{"formula": "BaLi4Bi2", "sg": "R-3m", "xc": "DFT-PBEsol", "theoretical smallest direct gap [eV]": 0.714}
{"formula": "orthorhombic Mn2Co3Al", "sg": "Cmmm", "case": "ε_[001] = +0.5%, uniaxial", "xc": "DFT-PBEsol", "longest distance from Al to its first shell of neighbours [Å]": 2.856, "mean transverse strain [%]": -0.179}
{"formula": "rhombohedral PbHg3Te4", "sg": "R3m", "xc": "DFT (r2SCAN)", "formation energy [eV per atom]": -0.20}
{"formula": "orthorhombic Lu2Pd5B4", "sg": "Fmmm", "xc": "DFT-PBEsol", "volume [Å³ per atom]": 13.1}
{"formula": "trigonal ordered ZrS0.2Se1.8", "sg": "P3m1", "case": "-2% biaxial strain parallel to (0001)", "xc": "PET-OMat-S+D3(BJ) (machine-learned potential)", "energy relative to the unstrained cell [meV/atom]": 7.869, "mean in-plane stress, positive in tension [GPa]": -2.692}
{"formula": "monoclinic Zr4Pt2NiPd", "sg": "Pm", "case": "+1.6% biaxial strain parallel to (001)", "xc": "DFT-PBEsol", "volume [Å³ per atom]": 18.2}
{"formula": "orthorhombic Ga6AlN3Sb4", "sg": "Imm2", "xc": "PET-OMAD-S (machine-learned potential)", "shear modulus (Hill average) [GPa]": 19.57, "Young's modulus (Hill average) [GPa]": 54.35, "Poisson's ratio (Hill average)": 0.388, "longitudinal speed of sound in a polycrystal [km/s]": 4.289, "transverse speed of sound in a polycrystal [km/s]": 1.832, "elastic Debye temperature [K]": 227.8}
{"formula": "Co2B", "sg": "I4/mcm", "case": "at 2.5 GPa", "xc": "DFT (r2SCAN)", "change in volume [%]": -0.883}
{"formula": "Rb2SnBr2I2", "sg": "I4/mmm", "case": "on the lattice of Rb2GeBr2I2", "xc": "hybrid DFT (HSE06)", "mean electron effective mass [electron masses]": 0.14}
{"formula": "CuSbAs2", "sg": "I-42d", "case": "-1.5% biaxial strain in the (001) plane", "xc": "DFT (r2SCAN)", "density of states within about 0.2 eV of the Fermi level [states/eV per atom]": 0.099, "energy relative to the unstrained cell [meV/atom]": 3.384, "mean in-plane stress, positive in tension [GPa]": -1.476}
{"formula": "monoclinic Sn3Si2GeN8", "sg": "Cm", "case": "at p = 10 GPa", "xc": "evGW0@PBEsol", "theoretical smallest direct gap [eV]": 2.411}
{"formula": "WTeO6", "sg": "R-3", "xc": "HLE17", "theoretical band gap [eV]": 1.84}
{"formula": "InGa6P4Sb3", "sg": "Cm", "case": "+1.5% uniaxial strain along [010], other dimensions held", "xc": "DFT-PBEsol", "theoretical band gap [eV]": 0.00}
{"formula": "monoclinic HfTiVTa2C5", "sg": "Pm", "case": "+2.4% biaxial strain parallel to (001)", "xc": "r2SCAN+SOC", "density of states within about 0.4 eV of the Fermi level [states/eV per atom]": 0.318}
{"formula": "trigonal TiMoTaO6", "sg": "P-31c", "xc": "SevenNet-0 (machine-learned potential)", "elastic constant C44 [GPa]": 63.22, "Poisson's ratio (Hill average)": 0.333, "longitudinal speed of sound in a polycrystal [km/s]": 6.088, "transverse speed of sound in a polycrystal [km/s]": 3.044, "elastic Debye temperature [K]": 447.4}
{"formula": "rhombohedral Te", "sg": "R-3", "case": "at p = 1 GPa", "xc": "DFT (r2SCAN)", "volume [Å³ per atom]": 34.5, "lab value": "Te (P3121) at ambient pressure: volume 33.94 Å³/atom (diffraction)"}